Task: estimate the LAK result for PdIn in Pm-3m.
Answer: a 3.344 Å
In the lab, it shows a = 3.246 Å (CsCl type).

Q: What does DFT (PBEsol) give for orthorhombic perovskite SrZrO3 in Pnma?
A: The mean atomic volume is 13.7 Å3/atom.
Experiment gives it a volume of 13.79 Å³/atom (diffraction).

Q: What does LAK give for Li3Al2 in R-3m?
A: The a is 4.441 Å and the c is 14.017 Å.
Experiment gives Li3Al2 (R-3m) a = 4.482, c = 14.18 Å (powder X-ray diffraction).

Q: What does optB86b-vdW give for CuFeSe2 in P-42m?
A: The calculated E_gap is 0.23 eV.

Task: estimate the vdW-DF3-opt2 result for γ-CuBr in F-43m.
Answer: elastic stiffness c33 56.5 GPa, elastic stiffness c44 15.9 GPa and elastic stiffness c66 15.9 GPa
As measured, it has a C44 of 14.7 GPa.

Q: What does revPBE+D3 give for MgAl2O4 spinel?
A: The electronic dielectric constant is 3.06.
Measurements on MgAl2O4 (Fd-3m) find an electronic permittivity of 2.96 (square of refractive index).

Q: What does r2SCANh give for RbAuI3 in C2/m (on the r2SCAN+rVV10 structure)?
A: The calculated E_gap is 0.91 eV.
When it is measured, the band gap is 1.11 eV (distorted double perovskite, monoclinic, powder absorption spectroscopy).

Task: estimate the r2SCAN+rVV10 result for Cr2AlC MAX phase in P63/mmc.
Answer: aggregate shear modulus 137 GPa, aggregate Young's modulus 323 GPa, isotropic transverse contraction ratio 0.184, elastic stiffness c11 353 GPa, elastic stiffness c12 66.0 GPa and elastic stiffness c13 85.5 GPa
Measurements on Cr2AlC (P63/mmc) find a shear modulus of 116 GPa (211 MAX phase), a Young's modulus of 245 GPa (polycrystal, ultrasonic speeds of sound) and a Poisson's ratio of 0.2.